Computed values

With GGA-PBE, we obtain for ordered ScGa0.5Al0.5O3 in R3 a volume of 11 Å³ per atom.
With PET-MAD-S 1.6+D3(BJ) (machine-learned potential), we obtain for SrZrO3 in R3m a volume of 14 Å³ per atom. As measured, SrZrO3 (Pnma) has a volume of 13.79 Å³/atom (diffraction).
Calculations on Hf2TiCN2 in Imm2 (+0.75% isotropic strain within the (001) plane) with GGA-PBEsol yield a volume of 11 Å³ per atom.
With DFT-LDA, we obtain for NbRu2Ag in Fm-3m a volume of 15 Å³ per atom.
With GGA-PBEsol, we obtain for HgZn5STe5 in P3m1 a volume of 27 Å³ per atom.
Calculations on Ca2Au2Pb in P4/mbm (uniaxial [110] strain of -1%) with GGA-PBE yield a volume of 26 Å³ per atom. In experiments on unstrained Ca2Au2Pb (P4/mbm), the volume is 24.72 Å³/atom (293 K, diffraction).
With GGA-PBEsol, we obtain for B8 MgTe (+1% isotropic strain within the (10-10) plane) a volume of 26 Å³ per atom. Measurements on unstrained MgTe (P63mc) find a volume of 32.42 Å³/atom (diffraction).
Calculations on CuMnOS in Pm with PET-OMat-S (machine-learned potential) (remark: doubtful) yield a volume of 15 Å³ per atom.
With PET-MAD-S 1.6 (machine-learned potential), we obtain for WNbO4 in Cmmm (+1.5% isotropic strain within the (001) plane) a volume of 12 Å³ per atom.
Calculations on K2MoCl6 in Fm-3m with SevenNet-l3i5 (machine-learned potential) yield a volume of 28 Å³ per atom. Experiment gives it a volume of 26.55 Å³/atom (diffraction).
Calculations on BaSrTi2O6 in Fm-3m (+2% biaxial strain in the (111) plane) with rigid-ion Morse (force field) yield a volume of 13 Å³ per atom.
Calculations on HfCoGa in P-62m (-3% biaxial strain in the (10-10) plane) with optB88-vdW yield a volume of 15 Å³ per atom.
Calculations on HfZr4CN4 in R-3m (+1% isotropic strain within the (11-20) plane) with DFT-LDA yield a volume of 12 Å³ per atom.
With BLYP+D3, we obtain for KAlTe2 in I4/mcm (-1% isotropic strain within the (001) plane) a volume of 33 Å³ per atom.
Calculations on Ba3HfZrSnO9 in Amm2 with GGA-PBE yield a volume of 15 Å³ per atom.
With rSCAN, we obtain for GaN a volume of 12 Å³ per atom. When it is measured, the volume is 11.52 Å³/atom (diffraction).